{"compound": "trigonal TaSiCSn", "space_group": "P3m1", "system": "at 20 GPa", "method": "PBEsol", "density of states within about 0.4 eV of the Fermi level [states/eV per atom]": 0.636}
{"compound": "CuPt-ordered Ga2PAs", "system": "+1% uniaxial strain along [11-20]", "method": "GFN1-xTB (tight binding)", "lowest optical phonon at the zone centre (negative if imaginary) [cm⁻¹]": 58.49}
{"compound": "cubic Li3Pb", "space_group": "Fm-3m", "system": "on the lattice of Li3Ge", "method": "PBEsol", "density of states within about 0.2 eV of the Fermi level [states/eV per atom]": 0.259, "mean Fermi velocity [10⁵ m/s]": 9.559, "shear modulus (Hill average) [GPa]": 29.18, "Young's modulus (Hill average) [GPa]": 75.34, "elastic constant C11 [GPa]": 77.83, "elastic constant C12 [GPa]": 51.20}
{"compound": "B1 LiCl", "method": "LDA", "electron effective mass [electron masses]": 0.46}
{"compound": "α2-Ti3Al", "system": "-0.5% uniaxial strain along [0001]", "method": "PET-OMAD-S (machine-learned potential)", "volume [Å³ per atom]": 16, "measured": "unstrained Ti3Al (P63/mmc): volume = 16.72 Å³/atom (300 K, diffraction)"}
{"compound": "trigonal Sn3C2Ge", "space_group": "P3m1", "method": "PBEsol", "density of states within about 0.2 eV of the Fermi level [states/eV per atom]": 0.241}
{"compound": "monoclinic TaNbO4", "space_group": "P21/c", "system": "+3% uniaxial strain along [100]", "method": "r2SCAN", "lattice constant a [Å]": 5.902, "lattice constant b [Å]": 4.859, "lattice constant c [Å]": 5.766, "density [g/cm³]": 7.890, "mean distance to the nearest neighbour [Å]": 2.011, "shortest distance from O to its first shell of neighbours [Å]": 2.007}
{"compound": "L12 Fe3Ga", "method": "PBEsol", "density of states within about 0.2 eV of the Fermi level [states/eV per atom]": 0.514, "mean Fermi velocity [10⁵ m/s]": 2.614, "spin polarisation near the Fermi level [%]": -10.06, "largest spin moment on one atom [μB]": 2.300, "measured": "Fe3Ga (Fm-3m): ordered moment = 2.5 μB (for Fe)"}
{"compound": "trigonal WNb3Se7Te", "space_group": "P3m1", "system": "+1.5% biaxial strain in the (0001) plane, other dimensions held", "method": "r2SCAN+D3(BJ)", "energy relative to the unstrained cell [meV/atom]": 5.634, "mean in-plane stress, positive in tension [GPa]": 2.837}
{"compound": "cubic Ca3Pb", "space_group": "Pm-3m", "system": "+1.6% uniaxial strain along [001]", "method": "PBE", "mean Fermi velocity [10⁵ m/s]": 2.416, "energy relative to the unstrained cell [meV/atom]": 1.085, "uniaxial stress, positive in tension [GPa]": 0.673}
{"compound": "tetragonal SrCaPb2O6", "space_group": "I-42m", "method": "PBEsol", "formation energy [eV per atom]": -1.8}
{"compound": "CoPd", "space_group": "Cmmm", "system": "+2% uniaxial strain along [001], other dimensions held", "method": "PBEsol", "density of states within about 0.2 eV of the Fermi level [states/eV per atom]": 1.017, "spin polarisation near the Fermi level [%]": -74.57, "largest spin moment on one atom [μB]": 1.908, "energy relative to the unstrained cell [meV/atom]": 4.193, "uniaxial stress, positive in tension [GPa]": 5.243, "measured": "unstrained CoPd (phase not stated): ordered moment = 1.97 μB (for Co, neutron diffraction)"}